Cs₂ZrPCl (P-6m2, #187)
functional: PBEsol
volume: 38.9 Å³ per atom

Fe₂GaN (P2₁, #4), (010) in-plane biaxial strain of +3%
functional: PBEsol
a: 4.492 Å
unit-cell edge length b: 4.514 Å
unit-cell parameter c: 4.521 Å
density ρ: 7.596 g/cm3
mean nearest-neighbour (NN) spacing: 1.932 Å
minimum first-shell distance around Ga: 2.183 Å

NbOCl3 (P42/mnm), at 4.5 GPa
functional: LDA
volume: 18.4 Å³ per atom
observed: NbOCl3 (P42/mnm) at ambient pressure: volume = 23.40 Å³/atom (diffraction)

ordered Ta₀.₅Nb₀.₅N (Imm2, #44)
functional: PET-MAD-S 1.6+D3(BJ) (machine-learned potential)
volume: 10.7 Å³ per atom